First-principles data

Q: What does r2SCAN+rVV10 give for orthorhombic (oIII, Pca2_1) HfO₂ with 3.12% of its oxygen sites left vacant without charge compensation (epitaxial (111) film, in-plane biaxial strain of -2%, Hf₃₂O₆₂ supercell) (remark: not checked against measurements)?
A: The lattice constant a is 5.181 Å, the lattice constant b is 4.976 Å and the lattice constant c is 4.989 Å.

Task: estimate the r²SCAN result for hexagonal Si3 Ti5 in P6₃/mcm.
Answer: lattice constant a 7.444 Å and lattice constant c 5.113 Å
Experimentally, it has a = 7.465 Å (hexagonal).

Q: What does LDA give for TiO₂ in the rutile structure with Gd on 2 of the Ti sites and 1 O site left vacant in 12 formula units (lowest-energy configuration found, relaxed to zero stress, space group P1, parent rutile axes with a ≤ b) (remark: not checked against measurements; the rutile cell is partly reconstructed; the rutile cell can't hold a distortion that may lower it)?
A: The lattice constant a is 4.597 Å, the lattice constant b is 4.617 Å, the lattice constant c is 3.069 Å, the volume per formula unit is 32.48 Å³ and the largest deviation of a cell angle from 90° is 4.2 degrees.

Q: What does GGA-PBEsol give for LiPtAl2 in Fm-3m?
A: The lattice constant a is 6.038 Å.
As measured, it has a = 5.991 Å (diffraction).